NbS2 (P-3m1, no. 164) by PBE+D3(BJ) → bulk modulus 53 GPa [experiment: NbS2 (3-layer polytype, R3m): bulk modulus = 57 GPa (powder X-ray diffraction in a diamond anvil cell to 14 GPa)]
ScAlSi2O7 (C2, no. 5) by MACE-MPA-0 (machine-learned potential) → bulk modulus 167 GPa
LaLuO3 (P3m1, no. 156), on the lattice of LaScO3 by DFT-PBEsol → bulk modulus 172 GPa
FeCo2Pd (P4mm) by SevenNet-0 (machine-learned potential) → bulk modulus 79 GPa
gamma′-Pt3Al by DFT-PBE → bulk modulus 222 GPa
CaNbAsO6 (P312, no. 149) by DFT-PBE → bulk modulus 104 GPa
AlB5P6 (Cm, no. 8) by PET-OMAD-S (machine-learned potential) → bulk modulus 142 GPa
Cd2Zn2S3Te (P3m1, no. 156) by MACE-MPA-0 (machine-learned potential) → bulk modulus 46 GPa